According to DFT-PBEsol, Ag2PbSiO4 (I-4, No. 82) (external pressure of 16 GPa) has a volume of 12.5 Å³/atom.
According to PET-OMat-S (machine-learned potential), RhCu2Al4 (Cmmm, No. 65) (+2% equibiaxial strain in (001)) has a volume of 14.9 Å³/atom.
At the vdW-DF2 level, Hf3Ni4Si4 (Immm, No. 71) shows a volume of 14.9 Å³/atom.
At the SCAN+rVV10 level, Ba5Mg6 (P-6m2, No. 187) shows a volume of 39.5 Å³/atom.
At the DFT-r2SCAN level, In3Al4AsBi6 (R3m, No. 160) (-0.8% [0001] uniaxial strain) shows a volume of 33.3 Å³/atom.
When unstrained IrO2 (P42/mnm) is measured, the volume is 10.68 Å³/atom (diffraction). At the DFT-PBEsol level, IrO2 (Pa-3) (+3% biaxial strain in the (001) plane) shows a volume of 10.0 Å³/atom.
According to r²SCAN+rVV10, Hf2TaSnS8 (P3m1, No. 156) has a volume of 21.8 Å³/atom.
At the DFT-PBEsol level, Ir8CuAg (P4/m, No. 83) shows a volume of 14.0 Å³/atom.
At the DFT-r2SCAN level, BeZnSeTe (Pmm2, No. 25) (-3% equibiaxial strain in (010)) shows a volume of 21.7 Å³/atom.
At the PET-OMat-S (machine-learned potential) level, Ti2MoCN2 (I4mm, No. 107) (external pressure of 8 GPa) shows a volume of 9.7 Å³/atom.
At the rev-vdW-DF2 level, TaW2MoSe8 (Imm2, No. 44) shows a volume of 20.9 Å³/atom.
At the PET-OMat-S (machine-learned potential) level, VMnIrRh (Pmmm, No. 47) (+1.5% equibiaxial strain in (001)) shows a volume of 13.6 Å³/atom.
According to HSE12s, LaPdZn (Pnma, No. 62) (+2% [001] uniaxial strain) has a volume of 22.2 Å³/atom.
At the DFT-r2SCAN level, Cs3Rb2CuBiSb (R3m) shows a volume of 43.4 Å³/atom.
According to DFT-PBEsol, CoAgAl6 (R3m) has a volume of 15.3 Å³/atom.
According to DFT-PBEsol, Zr2CoRh (Cmmm) has a volume of 16.3 Å³/atom.
At the DFT-r2SCAN level, Zn3InAlS6 (R3) shows a volume of 21.5 Å³/atom.
According to PET-OMAD-S (machine-learned potential), Ag2Cu3Al5 (Cm, No. 8) (-1.6% equibiaxial strain in (100)) has a volume of 14.7 Å³/atom.
According to DFT-PBEsol, ordered TiGe0.5Si0.5O4 (I-4, No. 82) has a volume of 9.1 Å³/atom.
At the HSE12 level, Nb3Zr3VBi2 (P-62m, No. 189) shows a volume of 20.6 Å³/atom.
According to PET-MAD-S 1.6 (machine-learned potential), U4B3C5 (Pmm2) has a volume of 11.4 Å³/atom.
At the MACE-MPA-0 (machine-learned potential) level, ordered Ba0.5Sr0.5Ca2P2 (C2/m, No. 12) shows a volume of 29.5 Å³/atom.
According to DFT-HSE06, Ru4NiAl5 (C2/m) (-3% uniaxial strain along [010]) has a volume of 12.7 Å³/atom.
At the DFT-r2SCAN level, LaPt2As (I-42d, No. 122) shows a volume of 24.6 Å³/atom.